First-principles data

- Ba2LaAuO6 (#225): HSE06 calculated minimum direct energy gap 3.510 eV
- ordered Rb0.5Na0.5SnCl3 (#146): B3PW91 calculated minimum direct energy gap 4.492 eV
- TiRhAs (#216): HSE06 calculated minimum direct energy gap 2.386 eV
- ordered In0.5Ga0.25Al0.25As (#156), cell parameters taken from In2GaAlP4: M06-SX calculated minimum direct energy gap 1.284 eV
- SrBeSbH (#156), -3% [0001] uniaxial strain: DD-PBE0 calculated minimum direct energy gap 2.684 eV
- LiAuO2 (#63): DD-r2SCANH calculated minimum direct energy gap 3.481 eV
- β′-MoO3 (P21/c): HISS (remark: doubtful) calculated minimum direct energy gap 3.328 eV [observed: MoO3 (orthorhombic alpha-MoO3, Pnma): smallest direct gap = 3.2 eV (nanostructure, diffuse reflectance spectroscopy)]
- ordered ZnSn0.5Ge0.5P2 (#82): GW (G0W0 from HSE06) calculated minimum direct energy gap 2.194 eV
- Rb2PdH2 (#139), cell parameters taken from Cs2PdH2: sX-LDA calculated minimum direct energy gap 1.847 eV
- InGa6P7 (R3m), at 4 GPa: HISS calculated minimum direct energy gap 2.472 eV
- Sr2GaPO6 (#225): HSE06 calculated minimum direct energy gap 2.894 eV
- LaAgOS (Cmme): HISS+SOC calculated minimum direct energy gap 3.159 eV
- GeAs4STe6 (P-3m1): HSE06 calculated minimum direct energy gap 0.589 eV
- HfSnS4 (#164), +1.5% isotropic strain within the (0001) plane: LDA calculated minimum direct energy gap 1.524 eV
- Sn2OBr2 (#12): HSE06 calculated minimum direct energy gap 3.110 eV
- Hf2N2Se (#71): LDA calculated minimum direct energy gap 1.762 eV